First-principles data

Ca3Ag3SbP2 (P-62m) by GGA-PBEsol -> average volume per atom 20.8 Å³/atom
PdPt3 (Pm-3m) by PET-OMat-S (machine-learned potential) -> average volume per atom 15.5 Å³/atom
zinc-blende SiGe by r²SCAN -> average volume per atom 21.3 Å³/atom
GeSnO4 (Cmmm) by GGA-PBE -> average volume per atom 11.1 Å³/atom
YScInN3 (Pmmm) by LDA -> average volume per atom 12.5 Å³/atom
wurtzite CdSe (P63mc) by MACE-MPA-0 (machine-learned potential) -> average volume per atom 30.3 Å³/atom [observed: volume 28.05 Å³/atom (diffraction)]
SrCd2As2 (P-3m1) by GGA-PBE -> average volume per atom 26.5 Å³/atom
Sc2Ta2GaAs (F222) by r²SCAN -> average volume per atom 18.0 Å³/atom
In3GaO6 (R3) by GGA-PBE -> average volume per atom 12.4 Å³/atom
In2TeSe (Cm) by PET-OMat-S+D3(BJ) (machine-learned potential) -> average volume per atom 32.3 Å³/atom
tetragonal MoB by SevenNet-0 (machine-learned potential) -> average volume per atom 10.5 Å³/atom [observed: volume 10.23 Å³/atom (diffraction)]
M-YTaO4 (C2/c) by GGA-PBEsol -> average volume per atom 12.1 Å³/atom [observed: YTaO4 (P2/c): volume 12.21 Å³/atom (diffraction)]
Zn2SSe (P63mc) by GGA-PBE -> average volume per atom 21.8 Å³/atom
FeCoB (Ima2) by PET-OMat-S (machine-learned potential) -> average volume per atom 8.9 Å³/atom
orthorhombic PtSi (Pnma) by GGA-PBE -> average volume per atom 15.4 Å³/atom [observed: volume 14.79 Å³/atom (diffraction)]
Pt2Al3 (P-3m1) by GGA-PBEsol -> average volume per atom 15.9 Å³/atom
Ca2MoWO8 (I-4) by LDA -> average volume per atom 12.2 Å³/atom
Pb4Te3S (Pm-3m) by GGA-PBE -> average volume per atom 33.5 Å³/atom
Ru2RhAl3 (P-3m1) by GGA-PBE -> average volume per atom 13.5 Å³/atom
Hf3TiNb2N6 (C2/m) by PET-OMAD-S (machine-learned potential) -> average volume per atom 10.8 Å³/atom
La3In (Fm-3m) by RPBE -> average volume per atom 35.0 Å³/atom [observed: La3In (Pm-3m): volume 32.88 Å³/atom (diffraction)]
GaAlO3 (R-3) by SevenNet-0+D3(BJ) (machine-learned potential) -> average volume per atom 9.3 Å³/atom
zinc-blende InP by RPBE -> average volume per atom 27.1 Å³/atom [observed: volume 25.03 Å³/atom (diffraction)]
rock-salt NbC by PET-OMat-S (machine-learned potential) -> average volume per atom 11.4 Å³/atom [observed: volume 11.16 Å³/atom (diffraction)]
TiAsTe (Immm) by GGA-PBEsol -> average volume per atom 19.5 Å³/atom [observed: volume 20.00 Å³/atom (153 K, diffraction)]
tetradymite-type Sb2SeTe2 (R-3m) by PET-OMat-S+D3(BJ) (machine-learned potential) -> average volume per atom 30.0 Å³/atom [observed: volume 30.32 Å³/atom (302 K, diffraction)]
Pb2MoWO8 (I-4) by GGA-PBE -> average volume per atom 15.8 Å³/atom
Na3W5 (R32) by GGA-PBE -> average volume per atom 18.8 Å³/atom
zinc-blende HgTe by GGA-PBE -> average volume per atom 36.9 Å³/atom [observed: volume 33.85 Å³/atom (diffraction)]
MoReS4 (Cm) by PBE+D3(BJ) -> average volume per atom 17.0 Å³/atom
SnGeSi2O8 (P1) by SevenNet-l3i5+D3(BJ) (machine-learned potential) -> average volume per atom 16.4 Å³/atom
WAu (Pm-3m) by AM05 -> average volume per atom 16.2 Å³/atom